DFT results

We ran DFT-LDA on a sheet of YI3 [R-3] (1 layer) (remark: doubtful: it includes the strain energy of another functional's geometry) and found that its formation energy per atom is -1.8 eV per atom. When tetragonal CdHg4Te5 [I-4, No. 82] is calculated with r2SCAN+SOC, the formation energy per atom is -0.3 eV per atom. We ran DFT-LDA on Y2CuGe6 [Amm2] (remark: doubtful: it includes the strain energy of another functional's geometry) and found that its formation energy per atom is -0.5 eV per atom. We ran r2SCAN+SOC on tetragonal Si3Ge2Sn [I-4m2, No. 119] (remark: doubtful: it includes the strain energy of another functional's geometry) and found that its formation energy per atom is 0.1 eV per atom. When BaTiO3 [C2221] is calculated with r2SCAN+rVV10, the formation energy per atom is -3.5 eV per atom. In experiments on BaTiO3 (P4mm), the formation enthalpy is -1660 kJ/mol (298 K, Barin's thermochemical tables). We ran r2SCAN meta-GGA on tetragonal Y4Ga2N [I4/mmm, No. 139] and found that its formation energy per atom is -1.0 eV per atom. When monoclinic Sr2Cu2HfSe5 [C2/m, No. 12] is calculated with PET-OMat-S (machine-learned potential), the formation energy per atom is -1.2 eV per atom. When orthorhombic CaAg2SiSe4 [I222, No. 23] is calculated with GGA-PBEsol, the formation energy per atom is -0.7 eV per atom. We ran GGA-PBEsol on monoclinic Sn2Ge6SeS3Te4 [Pm, No. 6] and found that its formation energy per atom is -0.2 eV per atom. When hexagonal LaB4C4 [P-6m2, No. 187] is calculated with MS2, the formation energy per atom is -0.1 eV per atom. We ran PET-OMat-S (machine-learned potential) on Mn2Hf2ZrS8 [C2] and found that its formation energy per atom is -1.2 eV per atom. When tetragonal MoCo2Al [P4/mmm, No. 123] is calculated with GGA-PBEsol, the formation energy per atom is -0.3 eV per atom. We ran r2SCAN meta-GGA on tetragonal Ti8Fe6IrRh [I4/mmm, No. 139] (remark: doubtful) and found that its formation energy per atom is -0.4 eV per atom. When monoclinic Sc2Ag2SnS6 [C2/m, No. 12] is calculated with HSE06 hybrid DFT (remark: doubtful: it includes the strain energy of another functional's geometry), the formation energy per atom is -1.1 eV per atom. We ran GGA-PBEsol on Mg2TiAu3 [P4/mmm] and found that its formation energy per atom is -0.5 eV per atom. When orthorhombic LaIr2SiGe [I212121, No. 24] is calculated with GGA-PBEsol, the formation energy per atom is -0.9 eV per atom.